{"formula": "trigonal AlInGaB3N3P3", "sg": "#143", "xc": "PET-OMat-S+D3(BJ) (machine-learned potential)", "isotropic shear modulus μ (Hill approximation) [GPa]": 96.79, "Young's modulus (Voigt–Reuss–Hill average) [GPa]": 239.4, "ω_max(Γ) of the simulation cell [cm-1]": 891.7, "ΔH_mix relative to Al2GaB3N3P3 (P31m) and In2GaB3N3P3 (P31m) [meV atom⁻¹]": -8.560}
{"formula": "rhombohedral BaCo2AsPO8", "sg": "#146", "xc": "MACE-MPA-0 (machine-learned potential)", "isotropic shear modulus μ (Hill approximation) [GPa]": 37.34, "Young's modulus (Voigt–Reuss–Hill average) [GPa]": 94.54, "ω_max(Γ) of the simulation cell [cm-1]": 1059, "ΔH_mix relative to BaCo2As2O8 (R-3) and BaCo2P2O8 (R-3) [meV atom⁻¹]": 1.270, "Voigt-Reuss-Hill Poisson ratio ν_VRH": 0.266, "polycrystalline longitudinal elastic wave velocity v_l [km s⁻¹]": 5.010}
{"formula": "rhombohedral Zr3CN", "sg": "#148", "xc": "PET-OMat-S (machine-learned potential)", "isotropic shear modulus μ (Hill approximation) [GPa]": 94.77, "Young's modulus (Voigt–Reuss–Hill average) [GPa]": 241.2, "stiffness matrix element C11 [GPa]": 297.1, "stiffness matrix element C12 [GPa]": 117.3, "stiffness matrix element C13 [GPa]": 109.2, "stiffness matrix element C33 [GPa]": 324.2}
{"formula": "NaKH2", "sg": "P4/mmm", "xc": "DFT-PBE", "isotropic shear modulus μ (Hill approximation) [GPa]": 13.24, "Young's modulus (Voigt–Reuss–Hill average) [GPa]": 31.61, "stiffness matrix element C11 [GPa]": 34.36, "stiffness matrix element C12 [GPa]": 7.91, "stiffness matrix element C13 [GPa]": 8.92, "stiffness matrix element C33 [GPa]": 34.75}
{"formula": "monoclinic CrMnB8", "sg": "#12", "xc": "MACE-MPA-0 (machine-learned potential)", "isotropic shear modulus μ (Hill approximation) [GPa]": 207.4, "Young's modulus (Voigt–Reuss–Hill average) [GPa]": 504.8, "Voigt-Reuss-Hill Poisson ratio ν_VRH": 0.217, "polycrystalline longitudinal elastic wave velocity v_l [km s⁻¹]": 11.53, "isotropic aggregate V_S [km s⁻¹]": 6.931, "elastic Debye temperature θ_D [K]": 1169}
{"formula": "rhombohedral TiSn3S8", "sg": "#166", "xc": "DFT-PBE", "isotropic shear modulus μ (Hill approximation) [GPa]": 23.42, "Young's modulus (Voigt–Reuss–Hill average) [GPa]": 58.27, "stiffness matrix element C11 [GPa]": 67.81, "stiffness matrix element C12 [GPa]": 20.52}
{"formula": "Mg2Zn5CdO8", "sg": "P1", "xc": "MACE-MPA-0 (machine-learned potential)", "isotropic shear modulus μ (Hill approximation) [GPa]": 35.66, "Young's modulus (Voigt–Reuss–Hill average) [GPa]": 97.01, "ω_max(Γ) of the simulation cell [cm-1]": 529.8, "ΔH_mix relative to MgZn3O4 (Cmc21) and MgCd3O4 (Cmc21) [meV atom⁻¹]": 11.18, "Voigt-Reuss-Hill Poisson ratio ν_VRH": 0.360, "polycrystalline longitudinal elastic wave velocity v_l [km s⁻¹]": 5.728}
{"formula": "NbW2MoS8", "sg": "P-6m2", "xc": "PBE+D3(BJ)", "isotropic shear modulus μ (Hill approximation) [GPa]": 42.98, "Young's modulus (Voigt–Reuss–Hill average) [GPa]": 105.2, "stiffness matrix element C11 [GPa]": 228.1, "stiffness matrix element C12 [GPa]": 57.95, "stiffness matrix element C13 [GPa]": 10.22, "stiffness matrix element C33 [GPa]": 69.85}
{"formula": "Pt2GaSb", "sg": "Pmn21", "xc": "PET-OMat-S (machine-learned potential)", "isotropic shear modulus μ (Hill approximation) [GPa]": 39.37, "Young's modulus (Voigt–Reuss–Hill average) [GPa]": 106.9}
{"formula": "SnPb2SiGe4", "sg": "I-4", "xc": "PET-OMAD-S (machine-learned potential)", "isotropic shear modulus μ (Hill approximation) [GPa]": 20.66, "Young's modulus (Voigt–Reuss–Hill average) [GPa]": 54.54, "ω_max(Γ) of the simulation cell [cm-1]": 341.2, "ΔH_mix relative to SnSi3Ge4 (I-42m) and SnPb3Ge4 (I-42m) [meV atom⁻¹]": 11.65, "Voigt-Reuss-Hill Poisson ratio ν_VRH": 0.320, "polycrystalline longitudinal elastic wave velocity v_l [km s⁻¹]": 3.507}
{"formula": "TaTiCo6Al4", "sg": "Pmm2", "xc": "MACE-MPA-0 (machine-learned potential)", "isotropic shear modulus μ (Hill approximation) [GPa]": 79.24, "Young's modulus (Voigt–Reuss–Hill average) [GPa]": 209.1, "ω_max(Γ) of the simulation cell [cm-1]": 358.6, "ΔH_mix relative to TiCo3Al2 (Pmma) and TaCo3Al2 (Pmma) [meV atom⁻¹]": -0.089}
{"formula": "rhombohedral YSc3In3N7", "sg": "#160", "xc": "PET-OMat-S (machine-learned potential)", "isotropic shear modulus μ (Hill approximation) [GPa]": 101.7, "Young's modulus (Voigt–Reuss–Hill average) [GPa]": 255.1, "stiffness matrix element C11 [GPa]": 334.6, "stiffness matrix element C12 [GPa]": 105.3, "stiffness matrix element C13 [GPa]": 86.38, "stiffness matrix element C33 [GPa]": 328.9}
{"formula": "orthorhombic Nb3CN2", "sg": "#71", "xc": "PET-OMat-S (machine-learned potential)", "isotropic shear modulus μ (Hill approximation) [GPa]": 144.0, "Young's modulus (Voigt–Reuss–Hill average) [GPa]": 368.2, "Voigt-Reuss-Hill Poisson ratio ν_VRH": 0.279, "polycrystalline longitudinal elastic wave velocity v_l [km s⁻¹]": 7.742, "isotropic aggregate V_S [km s⁻¹]": 4.288, "elastic Debye temperature θ_D [K]": 634.4}
{"formula": "tetragonal diindium pentatelluride", "sg": "#87", "xc": "PBE+D3(BJ)", "isotropic shear modulus μ (Hill approximation) [GPa]": 16.49, "Young's modulus (Voigt–Reuss–Hill average) [GPa]": 39.79, "stiffness matrix element C11 [GPa]": 47.00, "stiffness matrix element C12 [GPa]": 6.86, "stiffness matrix element C13 [GPa]": 9.57, "stiffness matrix element C33 [GPa]": 58.63}
{"formula": "monoclinic ordered Ge0.375Sn0.25Si0.375", "sg": "#8", "xc": "DFT-PBE", "isotropic shear modulus μ (Hill approximation) [GPa]": 41.55, "Young's modulus (Voigt–Reuss–Hill average) [GPa]": 100.6, "ω_max(Γ) of the simulation cell [cm-1]": 438.5, "ΔH_mix relative to Ge3Si5 (Cm) and Ge3Sn5 (Cm) [meV atom⁻¹]": 64.04}
{"formula": "cubic rubidium cadmium trifluoride", "sg": "#221", "measured": "shear modulus 25.7 GPa, C11 109.6 GPa, C12 37.3 GPa, C44 20.4 GPa, Poisson's ratio 0.316 (cubic perovskite, 298 K, Hill average of single-crystal elastic constants, ultrasonic pulse)", "xc": "DFT-PBE", "isotropic shear modulus μ (Hill approximation) [GPa]": 22.77, "Young's modulus (Voigt–Reuss–Hill average) [GPa]": 60.03, "stiffness matrix element C11 [GPa]": 102.1, "stiffness matrix element C12 [GPa]": 31.37, "stiffness matrix element C44 [GPa]": 16.84, "Voigt-Reuss-Hill Poisson ratio ν_VRH": 0.318}